Calculated properties

Compound, Space group, Case, Functional, Average volume per atom [Å^3/atom], measured
ordered ZnSe0.5Te0.5, P3m1, +3% uniaxial deformation along [0001], DFT (LDA), 25, -
ZnSiN2, R3m, +0.8% biaxial strain in the (0001) plane, PBE+D3(BJ), 11, -
La2V2O9, C2/m, under 7.5 GPa, SevenNet-l3i5 (machine-learned potential), 13, -
Tl3AsSe3, R3m, at 3 GPa, PET-MAD-S 1.6 (machine-learned potential), 27, Tl3AsSe3 (R3m) at ambient pressure: volume 28.50 Å³/atom (diffraction)
Ba, Fm-3m, -, PET-OMAD-S (machine-learned potential), 59, "Ba (Im-3m): volume 63.44 Å³/atom (300 K, diffraction)"
PbI2 (lead diiodide), P4_2/mnm, -, PET-OMAD-S (machine-learned potential), 45, PbI2 (R-3m): volume 41.84 Å³/atom (diffraction)
La2WMoN6, Pmm2, under 10 GPa, SevenNet-0 (machine-learned potential), 13, -
IrSn4, Ccce, -0.75% biaxial strain in the (001) plane, DFT-r2SCAN, 23, unstrained IrSn4 (I41/acd): volume 22.66 Å³/atom (diffraction)
ordered Pt2Ge1.5Si1.5, P-6m2, -, DFT-PBE, 17, -
Pt, Fm-3m, -0.8% biaxial strain in the (001) plane, DFT-PBE, 16, unstrained Pt (Fm-3m): volume 15.09 Å³/atom (diffraction)
Gd2CoGa8, P4/mmm, -, PBE+U, 19, -
SrAl2ZrO6, R32, -, PET-MAD-S 1.6 (machine-learned potential), 10, -
Bi2MnFeO6, R3, -, MACE-MPA-0 (machine-learned potential), 13, -
GaInAsBi, Pmm2, -, DFT-PBEsol, 30, -
Mg2HgZnS4, P4mm, -, DFT-PBEsol, 18, -
Mo2CoS4, C2/m, -, GFN1-xTB (tight binding), 16, volume 15.82 Å³/atom (diffraction)